In experiments on Ga0.2Al0.8Sb (alloy, F-43m), the band gap is 1.49 eV (300 K, cast ingot, p-type 8.6e17 to 2.8e18 cm-3, optical). TPSS gives ordered Ga₀.₂Al₀.₈Sb (space group Imm2) a calculated smallest direct gap of 1.256 eV. HSE06@PBE gives the GeSi₂N₄(010) surface (space group P2₁/m) (6.0 Å thin film) a calculated smallest direct gap of 2.791 eV. PBE+rVV10L predicts that the lonsdaleite Ge(11-20) surface (6.0 Å slab, dangling bonds saturated with H) has a calculated smallest direct gap of 2.238 eV. PBE0@PBE gives a 2D sheet of LiBiCl₄ (space group C2/m) (2-layer-thick film) a calculated smallest direct gap of 4.779 eV. RPBE gives the zinc-blende Si₀.₅Ge₀.₅(110) surface (11.9 Å slab, dangling bonds saturated with H) a calculated smallest direct gap of 1.099 eV. rSCAN gives a (11-20) film of CdHgS2 (about 8 Å thick) a calculated smallest direct gap of 1.708 eV. When GaP (P63mc) is measured, the band gap is 2.19 eV (nanostructure, film, 10 K, photoluminescence excitation). DFT-LDA gives the 2H-GaP(11-20) surface (7.7 Å thin film) a calculated smallest direct gap of 1.807 eV. In the lab, GeO2 (P3221) shows a band gap of 6.6 eV (hexagonal, quartz type). DFT (PBEsol) gives alpha-quartz GeO₂ a calculated smallest direct gap of 3.059 eV. rev-vdW-DF2 gives a 2D sheet of SiH (space group P-3m1) (5-layer-thick film) a calculated smallest direct gap of 2.068 eV. Measurements on bulk Y2O3 (cubic, Ia-3) find a band gap of 5.6 eV. HSE06 hybrid DFT predicts that the Y₂O₃(0001) surface (space group R-3c) (10.1 Å thin film) has a calculated smallest direct gap of 3.523 eV. When bulk C (diamond, Fd-3m) is measured, the smallest direct gap is 7.3 eV (Γ25'v to Γ15c). BLYP predicts that the C(110) surface (space group Fd-3m) (7.5 Å slab, dangling bonds saturated with H) (remark: doubtful) has a calculated smallest direct gap of 3.355 eV. In experiments on Cs2SnCl6 (Fm-3m), the optical gap is 4.39 eV (powder, UV-vis absorption edge). GLLB-SC gives vacancy-ordered double perovskite Cs₂SnCl₆ a calculated smallest direct gap of 5.029 eV. In the lab, bulk ZnO (zinc blende, F-43m) shows a band gap of 3.27 eV. HSE06@PBE gives the ZnO(110) surface (space group F-43m) (9.7 Å thin film) a calculated smallest direct gap of 2.783 eV. When bulk AlN (2H, P63mc) is measured, the band gap is 6.2 eV (300 K). HSE06 hybrid DFT gives the wurtzite AlN(11-20) surface (7.8 Å thin film) a calculated smallest direct gap of 3.892 eV. Measurements on bulk Ga2O3 (α (corundum), R-3c) find a smallest direct gap of 5.3 eV. PBE0@PBE predicts that the (0001) surface of alpha-Ga2O3 (space group R-3c) (9.0 Å film) has a calculated smallest direct gap of 5.429 eV. DFT-LDA predicts that zircon-type YAsO₄ has a calculated smallest direct gap of 3.902 eV. Experimentally, bulk ThOS (P4/nmm) has a band gap of 2.22 eV (single crystal, single-crystal optical absorption). HSE06 hybrid DFT gives the ThOS(100) surface (space group P4/nmm) (3.9 Å thin film) a calculated smallest direct gap of 4.653 eV. HSE06@PBE gives the (100) surface of AlPO4 (space group I-4) (10.1 Å film) a calculated smallest direct gap of 5.752 eV. When Ga3AlN4 (alloy, P63mc) is measured, the band gap is 3.95 eV (film, 106 nm, 300 K, spectroscopic ellipsometry). r2SCAN meta-GGA predicts that Ga3AlN4 (space group Cm) has a calculated smallest direct gap of 2.888 eV. HSE06@PBE gives the (010) surface of LiCaN (space group Pnma) (3.6 Å film) a calculated smallest direct gap of 1.313 eV. In experiments on bulk SiO2 (P42/mnm), the optical gap is 8.75 eV (single crystal, 290 K, optical absorption threshold). r2SCAN meta-GGA predicts that the α-cristobalite SiO₂(001) surface (space group P4₁2₁2) (10.6 Å thin film) has a calculated smallest direct gap of 4.295 eV. In experiments on Ag2Se (P212121), the band gap is 0.2 eV (polycrystal). GLLB-SC predicts that Ag₂Se (space group Cmcm) has a calculated smallest direct gap of 1.098 eV. DFT (PBEsol) gives the ordered Ga₀.₅Al₀.₅As(100) surface (space group Pmn2₁) (4.0 Å thin film) a calculated smallest direct gap of 1.712 eV. DFT-LDA predicts that BiYO2Te (space group I4mm) has a calculated smallest direct gap of 1.536 eV.